First-principles data

| Formula | Symmetry | Case | Functional | Remark | Result | expt. |
|---|---|---|---|---|---|---|
| LuTaSe4 | P2/c | - | r²SCAN+D3(BJ) | - | mean electron mass 1.24 m_e | - |
| As₂Cd₂CsK | C2/m | - | DFT (PBEsol) | - | highest zone-centre vibration of the computed cell 202.8 cm⁻¹ | - |
| TaPtZn2 | P4mm | - | DFT (PBEsol) | - | elastic constant C13 136.6 GPa; elastic constant C33 189.4 GPa; elastic constant C44 111.7 GPa; Drude plasma energy (mean over directions) 4.580 eV; Drude plasma energy (in the basal plane) 4.585 eV; Drude plasma energy (along c) 4.570 eV | - |
| CuLuSn | P6₃mc | - | PET-MAD-S 1.6 (machine-learned potential) | - | volume 20.3 Å³/atom | - |
| Br₄HgIn₂Pb | C2/m | - | hybrid DFT (HSE06) | - | lowest optical phonon at the zone centre (negative if imaginary) 17.23 cm⁻¹ | - |
| AsAuCa | P6₃mc | on the lattice of CaAuSb | PET-OMAD-S (machine-learned potential) | without LO-TO splitting | top optical phonon 202 cm-1 | - |
| Rh₂Sb | Fm-3m | - | r²SCAN+D3(BJ)-ATM | - | volume 17.8 Å³/atom | Rh2Sb (Pnma): volume 15.89 Å³/atom (diffraction) |
| CaGa₂Pt₂Sc | P-3m1 | - | DFT (PBEsol) | - | bulk modulus 85 GPa | - |
| CaLaCu | Cmcm | - | MACE-MPA-0 (machine-learned potential) | without LO-TO splitting | top optical phonon 143 cm-1 | - |
| As₄Ga₄HgS | R3m | - | HLE17 | - | hole mass (harmonic mean over directions) 0.090 m_e | - |
| Hg₂S₅SeZn₄ | R3m | - | PET-OMat-S (machine-learned potential) | - | elastic constant C44 22.88 GPa; Poisson's ratio (Hill average) 0.315; longitudinal speed of sound in a polycrystal 4.102 km/s; transverse speed of sound in a polycrystal 2.134 km/s; elastic Debye temperature 250.3 K | - |
| O₂P₂S₃Sr₂ | C2/m | - | DFT (PBEsol) | doubtful | mean electron mass 0.36 m_e | - |
| MoRh₂Zn | P4/mmm | - | HISS | - | density of states within about 0.2 eV of the Fermi level 0.426 states/eV per atom; mean Fermi velocity 7.226 10⁵ m/s; shear modulus (Hill average) 124.7 GPa; Young's modulus (Hill average) 320.5 GPa; elastic constant C11 452.9 GPa; elastic constant C12 129.7 GPa | - |
| PbS₂Zn | Pmn2₁ | - | AK13 | - | calculated band gap 1.56 eV | - |
| HfSeTe | P3m1 | - | r²SCAN+D3(BJ) | - | lattice constant a 3.863 Å; lattice constant c 6.510 Å; density 7.601 g/cm³; mean distance to the nearest neighbour 2.739 Å; shortest distance from Hf to its first shell of neighbours 2.667 Å; longest distance from Hf to its first shell of neighbours 2.883 Å | - |
| 4H-S₂Sn | - | +2.25% shear strain between [1-100] and [11-20] | rVV10 | - | calculated band gap 0.75 eV | unstrained S2Sn (4-layer polytype, P63mc): band gap 2.22 eV (optical absorption) |
| CrN | P-6m2 | - | WC | - | volume 7.9 Å³/atom | CrN (Fm-3m): volume 8.92 Å³/atom (diffraction) |
| Ge₂HfO₈Pb | P2/m | - | HLE16 | - | calculated smallest direct gap 0.669 eV | - |
| Al₂MgPt₉ | P-3m1 | - | PET-OMat-S (machine-learned potential) | - | elastic constant C44 57.14 GPa; Poisson's ratio (Hill average) 0.342; longitudinal speed of sound in a polycrystal 4.132 km/s; transverse speed of sound in a polycrystal 2.023 km/s; elastic Debye temperature 273.2 K | - |
| HNaSe | P2₁/m | - | hybrid DFT (HSE06) | - | calculated smallest direct gap 3.520 eV | - |
| Cs2Na2OI2 | I4/mmm | - | DFT (PBEsol) | - | mean electronic relative permittivity 3.443; long-wavelength refractive index (mean over directions) 1.855; birefringence (extraordinary less ordinary index) 0.084 | - |
| SrZnSO5 | C2/c | - | EV93 | - | hole mass (harmonic mean over directions) 2.139 m_e | - |
| SnPb4S2Te3 | Cm | - | DFT (r2SCAN) | - | energy of formation -0.51 eV/atom | - |
| AlGaInN₃ | Pmm2 | - | DFT (PBEsol) | - | volume 12.3 Å³/atom | - |
| CaClI₃Rb₂ | Immm | - | DFT (r2SCAN) | doubtful | hole mass (harmonic mean over directions) 1.565 m_e | - |
| LiRh₂Si | Immm | - | TM | - | density of states within about 0.4 eV of the Fermi level 0.250 states/eV per atom | - |
| TaTe₄ | P4/mcc | - | hybrid DFT (HSE06) | - | volume 29.5 Å³/atom | TaTe4 (P4cc): volume 28.89 Å³/atom (diffraction) |
| TiInSn | Cmcm | - | DFT (PBEsol) | - | calculated band gap 0.00 eV | - |
| Ge₄SiSn₃ | Pmm2 | at 3 GPa | GFN1-xTB (tight binding) | - | lowest optical phonon at the zone centre (negative if imaginary) -33.89 cm⁻¹ | - |
| Zn2SnSiO6 | R3 | +3.6% biaxial strain in the (11-20) plane | DFT (PBEsol) | - | lowest optical phonon at the zone centre (negative if imaginary) 85.75 cm⁻¹; mean electronic relative permittivity 4.725; long-wavelength refractive index (mean over directions) 2.174 | - |
| GeInS₃ | C2/m | -3% biaxial strain in the (001) plane, other dimensions held | mBJ | - | calculated smallest direct gap 1.840 eV | - |
| CaLiZrIn | F-43m | - | BEEF-vdW | without LO-TO splitting | top optical phonon 203 cm-1 | - |